First-principles data

We ran r2SCAN on Sr2MgCoO6 in Fm-3m and found that its largest local moment is 1.41 μ_B, its saturation magnetization is 0.31 T, its unsigned degree of spin polarisation at E$_{F}$ is 100 % and its energy of the lowest non-ferromagnetic order relative to the ferromagnetic state is 62 meV per magnetic atom.
When trirutile Ta$_{2}$VO$_{6}$ is calculated with PBE, the largest local moment is 1.89 μ_B, the saturation magnetization is 0.00 T and the energy of the lowest non-ferromagnetic order relative to the ferromagnetic state is -33 meV per magnetic atom.
When CsVOF$_{3}$ in P4bm is calculated with r2SCAN, the largest local moment is 0.73 μ_B, the saturation magnetization is 0.00 T and the energy of the lowest non-ferromagnetic order relative to the ferromagnetic state is -12 meV per magnetic atom.
When Ra3CoO4 in C2/c is calculated with r²SCAN+U (remark: the magnetic order is undecided), the largest local moment is 2.33 μ_B, the saturation magnetization is 0.21 T and the energy of the lowest non-ferromagnetic order relative to the ferromagnetic state is -0.1 meV per magnetic atom.
When Cr$_{2}$VO$_{6}$ in P4$_{2}$/mnm is calculated with r²SCAN+U, the largest local moment is 2.09 μ_B, the saturation magnetization is 0.67 T, the unsigned degree of spin polarisation at E$_{F}$ is 100 % and the energy of the lowest non-ferromagnetic order relative to the ferromagnetic state is 25 meV per magnetic atom.
When GdCmO$_{3}$ in P3m1 is calculated with r2SCAN, the largest local moment is 6.84 μ_B, the saturation magnetization is 0.00 T and the energy of the lowest non-ferromagnetic order relative to the ferromagnetic state is -16 meV per magnetic atom.
When MnCoSb in P4/nmm is calculated with r2SCAN, the largest local moment is 3.81 μ_B, the saturation magnetization is 1.18 T, the unsigned degree of spin polarisation at E$_{F}$ is 36 % and the energy of the lowest non-ferromagnetic order relative to the ferromagnetic state is 8 meV per magnetic atom. When MnCoSb (Fm-3m) is measured, the saturation moment per atom is 1.333 μB (magnetization).
We ran r2SCAN on MnFe$_{2}$AlO$_{4}$(OH)$_{4}$ in P2$_{1}$ and found that its largest local moment is 3.80 μ_B, its saturation magnetization is 0.00 T and its energy of the lowest non-ferromagnetic order relative to the ferromagnetic state is -191 meV per magnetic atom.
When Ba$_{8}$YNi in P$\bar{3}$m1 is calculated with r2SCAN, the largest local moment is 0.05 μ_B, the saturation magnetization is 0.01 T and the unsigned degree of spin polarisation at E$_{F}$ is 14 %.
We ran r2SCAN on NiRuSe$_{4}$ in P2$_{1}$/c and found that its largest local moment is 1.19 μ_B, its saturation magnetization is 0.00 T and its energy of the lowest non-ferromagnetic order relative to the ferromagnetic state is -78 meV per magnetic atom.
When LiMn2F6 in C2/c is calculated with PBE, the largest local moment is 3.98 μ_B, the saturation magnetization is 0.00 T and the energy of the lowest non-ferromagnetic order relative to the ferromagnetic state is -9.5 meV per magnetic atom.
When FeZn in P4/mmm is calculated with r2SCAN, the largest local moment is 2.73 μ_B, the saturation magnetization is 1.17 T, the unsigned degree of spin polarisation at E$_{F}$ is 38 % and the energy of the lowest non-ferromagnetic order relative to the ferromagnetic state is 49 meV per magnetic atom.
We ran r²SCAN+U on LiFeP2O7 in P21 and found that its largest local moment is 4.05 μ_B, its saturation magnetization is 0.00 T and its energy of the lowest non-ferromagnetic order relative to the ferromagnetic state is -12.7 meV per magnetic atom. Measurements on it find an ordered moment of 4.6 μB (for Fe, at 1.5 K).
We ran r2SCAN on Y$_{2}$Fe$_{3}$Ga$_{3}$Se$_{12}$ in P6$_{3}$ (remark: the magnetic order is undecided) and found that its largest local moment is 3.54 μ_B, its saturation magnetization is 0.11 T and its energy of the lowest non-ferromagnetic order relative to the ferromagnetic state is -282 meV per magnetic atom.
We ran r²SCAN+U+rVV10 on Rb$_{2}$AgFeCl$_{6}$ in C2/m and found that its largest local moment is 4.00 μ_B, its saturation magnetization is 0.00 T and its energy of the lowest non-ferromagnetic order relative to the ferromagnetic state is -51 meV per magnetic atom.
We ran HSE06 on VO in C2/m and found that its largest local moment is 2.13 μ_B and its saturation magnetization is 0.00 T.
When U4O9 in Pm-3m is calculated with r²SCAN+U, the largest local moment is 1.73 μ_B, the saturation magnetization is 0.44 T and the energy of the lowest non-ferromagnetic order relative to the ferromagnetic state is 4 meV per magnetic atom.
When LuHfTi$_{2}$Ge$_{2}$ in P4/nmm is calculated with r2SCAN, the largest local moment is 0.86 μ_B, the saturation magnetization is 0.28 T, the unsigned degree of spin polarisation at E$_{F}$ is 15 % and the energy of the lowest non-ferromagnetic order relative to the ferromagnetic state is 22 meV per magnetic atom.
When Li$_{3}$EuAg$_{2}$ in P6/mmm is calculated with r2SCAN, the largest local moment is 6.94 μ_B, the saturation magnetization is 0.69 T, the unsigned degree of spin polarisation at E$_{F}$ is 28 % and the energy of the lowest non-ferromagnetic order relative to the ferromagnetic state is 28 meV per magnetic atom.
We ran r²SCAN+U on Li3CoFeO5 in C2 (remark: the magnetic order is undecided) and found that its largest local moment is 3.84 μ_B, its saturation magnetization is 0.56 T and its energy of the lowest non-ferromagnetic order relative to the ferromagnetic state is 0.0 meV per magnetic atom.
When U$_{3}$ZrSb$_{5}$ in P6$_{3}$/mcm is calculated with r2SCAN, the largest local moment is 2.55 μ_B, the saturation magnetization is 0.39 T, the unsigned degree of spin polarisation at E$_{F}$ is 65 % and the energy of the lowest non-ferromagnetic order relative to the ferromagnetic state is 6 meV per magnetic atom.
We ran r2SCAN on Sr2NiRuO6 in Fm-3m and found that its largest local moment is 1.51 μ_B, its saturation magnetization is 0.39 T, its unsigned degree of spin polarisation at E$_{F}$ is 100 % and its energy of the lowest non-ferromagnetic order relative to the ferromagnetic state is 23.2 meV per magnetic atom.
We ran r²SCAN+U on MgV$_{2}$O$_{4}$ in Imma and found that its largest local moment is 1.55 μ_B and its energy of the lowest non-ferromagnetic order relative to the ferromagnetic state is -10 meV per magnetic atom. Experimentally, MgV2O4 (tetragonally distorted spinel, I-4m2) has an ordered moment of 0.47 μB (for V, neutron diffraction).
We ran r2SCAN on SrYCo$_{2}$O$_{6}$ in Cm and found that its largest local moment is 2.68 μ_B, its saturation magnetization is 0.54 T and its energy of the lowest non-ferromagnetic order relative to the ferromagnetic state is 5 meV per magnetic atom.
When Rb2FeAuCl6 in I4/mmm is calculated with r²SCAN+U+rVV10, the largest local moment is 3.88 μ_B, the saturation magnetization is 0.00 T and the energy of the lowest non-ferromagnetic order relative to the ferromagnetic state is -142 meV per magnetic atom.
We ran r²SCAN+U on FeCl$_{3}$ in Fddd and found that its largest local moment is 4.06 μ_B, its saturation magnetization is 0.60 T and its energy of the lowest non-ferromagnetic order relative to the ferromagnetic state is 1 meV per magnetic atom. Experiment gives FeCl3 (R-3) an ordered moment of 4.3 μB (for Fe, 4.2 K).
We ran r2SCAN on MgCo$_{2}$Ni$_{2}$Ga$_{3}$ in P4/nmm and found that its largest local moment is 1.04 μ_B, its saturation magnetization is 0.00 T, its unsigned degree of spin polarisation at E$_{F}$ is 0.0 % and its energy of the lowest non-ferromagnetic order relative to the ferromagnetic state is -44 meV per magnetic atom.
When Fe$_{2}$O(PO$_{4}$) in P4$_{1}$22 is calculated with r²SCAN+U, the largest local moment is 3.91 μ_B, the saturation magnetization is 0.00 T and the energy of the lowest non-ferromagnetic order relative to the ferromagnetic state is -54 meV per magnetic atom. As measured, Fe2O(PO4) (Pnma) has an ordered moment of 4.22 μB (for Fe, the larger of two iron sites, at 12.1 K).
When Li$_{2}$CrF$_{6}$ in P4$_{2}$/mnm is calculated with r²SCAN+U (remark: the magnetic order is undecided), the largest local moment is 1.64 μ_B, the saturation magnetization is 0.25 T and the energy of the lowest non-ferromagnetic order relative to the ferromagnetic state is 0.0 meV per magnetic atom.
When LaMnO$_{3}$ in P2$_{1}$/c is calculated with r²SCAN+U, the largest local moment is 3.47 μ_B, the saturation magnetization is 0.77 T and the energy of the lowest non-ferromagnetic order relative to the ferromagnetic state is 81 meV per magnetic atom. When LaMnO3 (Pnma) is measured, the ordered moment is 3.7 μB (for Mn).
We ran PBEsol on LaCoSi in P4/nmm (remark: the magnetic order is undecided) and found that its largest local moment is 0.34 μ_B, its saturation magnetization is 0.06 T, its unsigned degree of spin polarisation at E$_{F}$ is 46 % and its energy of the lowest non-ferromagnetic order relative to the ferromagnetic state is 0.0 meV per magnetic atom.
We ran r²SCAN+rVV10 on CrTiV$_{2}$O$_{6}$ in R3 and found that its largest local moment is 2.23 μ_B, its saturation magnetization is 0.23 T and its energy of the lowest non-ferromagnetic order relative to the ferromagnetic state is -78 meV per magnetic atom.